Computed values

| Crystal | Space group | Case | Method | Remark | Result | lab value |
|---|---|---|---|---|---|---|
| orthorhombic Ba$_4$HfSnO$_8$ | Cmmm, no. 65 | - | mBEEF | - | orientationally averaged effective hole mass (harmonic average) 2.089 m_0 | - |
| triclinic BeZnGe$_2$P$_2$As$_2$ | P1, no. 1 | - | HSE06 | - | heat of formation -0.27 eV per atom | - |
| tetragonal Cu$_2$CdGeSe$_4$ | - | under biaxial strain of -3.6% in the (001) plane, other dimensions fixed | PET-OMAD-S (machine-learned potential) | - | strain energy 28.32 meV atom⁻¹; mean in-plane stress (negative in compression) -6.080 GPa | - |
| cubic VRh | Pm$\bar{3}$m, no. 221 | cell parameters taken from VCo | PBEsol | - | magnetic moment 0.65 μB/atom | - |
| monoclinic ordered Cd$_{0.25}$Hg$_{0.25}$Zn$_{0.5}$Te | Cm, no. 8 | [100] axis strained by +2%, remaining dimensions unchanged | PET-OMat-S (machine-learned potential) | - | lowest ω$_{opt}$(Γ) (< 0 if imaginary) 26.33 cm^-1 | - |
| CaMo2O5 | P21/m | - | PET-MAD-S 1.6 (machine-learned potential) | without LO-TO splitting | highest optical phonon frequency at Γ 809 cm^-1 | - |
| orthorhombic CaAg$_2$ | Imma, no. 74 | +1.5% isotropic strain within the (010) plane | r²SCAN | - | V/N 23.4 A^3/atom | unstrained CaAg2 (Imma): volume = 23.05 Å³/atom (diffraction) |
| cubic LuZn | Pm$\bar{3}$m, no. 221 | cell parameters taken from ScZn | PBEsol | - | compression modulus 117 GPa | - |
| orthorhombic Nb$_5$Cr | Cmmm, no. 65 | under 10 GPa pressure | r²SCAN | - | V/N 16.1 A^3/atom | - |
| hexagonal TiPdAl | P$\bar{6}$2m, no. 189 | - | PBEsol | - | lowest ω$_{opt}$(Γ) (< 0 if imaginary) 105.4 cm^-1; e-ph resistivity at room temperature (I ∥ ab) 292.0 uOhm cm; c-axis ρ$_e$-ph at room temperature 33.76 uOhm cm; electron-phonon coupling constant λ 0.341; mean free path l$_e$ of conduction electrons at room temperature 2.665 nm | - |
| Sn6Si3Ge | R3m | - | PET-OMAD-S (machine-learned potential) | - | elastic stiffness c44 19.55 GPa; highest zone-center phonon frequency of the computed cell 350.8 cm^-1; enthalpy of mixing ΔH$_{mix}$ from the R3m end members Sn$_3$Ge$_2$ and Sn$_3$Si$_2$ 4.187 meV atom⁻¹; VRH Poisson's ratio 0.304; calculated Vickers hardness (empirical relation) 3.494 GPa; isotropic aggregate V$_P$ 4.043 km/s | - |
| rhombohedral ordered Si$_{0.5}$Ge$_{0.3}$Sn$_{0.2}$ | R3m, no. 160 | under 1 GPa pressure | r²SCAN+rVV10+SOC | - | V/N 23.1 A^3/atom | - |